1. rhombohedral ruthenium zirconium nitride Ru$_{3}$Zr$_{2}$N$_{5}$ [R$\bar{3}$m]: PET-OMat-S (machine-learned potential) elastic constant C$_{44}$ 161.9 GPa, Voigt-Reuss-Hill Poisson ratio ν$_{VRH}$ 0.279, longitudinal wave speed c$_{L}$ in a polycrystal 7.429 km s⁻¹, polycrystalline shear wave velocity 4.116 km s⁻¹, Θ$_{D}$ (elastic) 622.9 K
2. GdVO4 [I41/amd], +1% biaxial strain in the (001) plane: DFT (PBE) average volume per atom 14.3 Å³ per atom [experiment: unstrained GdVO4 (I41/amd): volume 13.63 Å³/atom (diffraction)]
3. trigonal indium aluminum phosphide InAl$_{2}$P$_{3}$ [P3m1], at 8 GPa: HSE06@PBE theoretical minimum vertical band gap 3.003 eV
4. Pt (platinum): DFT (PBE) mean density of states in a window of roughly ±0.2 eV centred on E$_{F}$ 1.764 states/eV per atom, Fermi velocity averaged over the Fermi surface 4.368 10⁵ m/s
5. trigonal magnesium cadmium zinc selenide MgCdZn$_{8}$Se$_{10}$ [P3m1], +3% (10$\bar{1}$0) biaxial strain: PET-OMAD-S (machine-learned potential) average volume per atom 24.1 Å³ per atom
6. Zn2InAl3O8 [R-3m]: DFT (PBEsol) harmonic average of the effective mass of holes over crystal directions 1.775 m0
7. cubic TlO$_{4}$Cl [F$\bar{4}$3m], +0.75% (110) biaxial strain: HSE06@PBE theoretical minimum vertical band gap 6.207 eV
8. tetragonal Bi2TiAlO6 (bismuth titanium aluminum oxide) [P4/mmm]: SCAN mean density of states in a window of roughly ±0.2 eV centred on E$_{F}$ 0.284 states/eV per atom
9. orthorhombic ZrTiO$_{4}$ (zirconium titanate) [Cmmm]: rigid-ion Morse (force field) (remark: without LO-TO splitting) highest Γ-point phonon frequency 910 cm^-1 [experiment: ZrTiO4 (zirconium titanate, Zr/Ti disordered, Pbcn): highest zone-centre phonon 790 cm⁻¹ (powder, Raman spectroscopy)]
10. PtCo3Ti2Si2 [Pm]: DFT (r2SCAN) mass per unit volume 8.501 g/cm³, mean nearest-neighbour distance 2.373 Å, a 5.040 Å, unit-cell parameter b 3.900 Å, c lattice constant 5.218 Å, conventional unit cell angle β 94.24 degrees
11. BaLaCo2O6 [P4/mmm], spins alternating (001) planes: DFT (PBE) (remark: doubtful) highest spin moment of any atom 1.611 μB
12. Ir (iridium): DFT (LDA) elastic constant C$_{44}$ 294.6 GPa, Voigt-Reuss-Hill Poisson ratio ν$_{VRH}$ 0.242, longitudinal wave speed c$_{L}$ in a polycrystal 5.675 km s⁻¹, polycrystalline shear wave velocity 3.311 km s⁻¹, Θ$_{D}$ (elastic) 455.1 K [experiment: C44 270 GPa (0 K), Poisson's ratio 0.26 (fcc, 298 K, annealed), longitudinal speed of sound 5.38 km/s (298 K), transverse speed of sound 3050 m/s (fcc), Debye temperature 425 K (fcc, 0 K)]
13. monoclinic ScB$_{7}$N$_{8}$ [Cm]: PBE+D3(BJ) average volume per atom 9.4 Å³ per atom
14. Al2AsSb [R3m]: DFT (PBEsol) harmonic average of the effective mass of holes over crystal directions 0.204 m0
15. tetragonal hafnium zirconium sulfide Hf$_{2}$Zr$_{3}$S$_{10}$ [I4/mmm]: DFT (PBE) average volume per atom 20.3 Å³ per atom
16. tetragonal Y$_{2}$O$_{2}$Te (yttrium oxytelluride) [I4/mmm], +1% (001) biaxial strain: DFT (PBEsol) a 3.928 Å, c lattice constant 12.22 Å, mass per unit volume 5.942 g/cm³, mean nearest-neighbour distance 2.469 Å, d$_{min}$(O–first shell) 2.232 Å, distance from O to its farthest first-shell neighbor 2.232 Å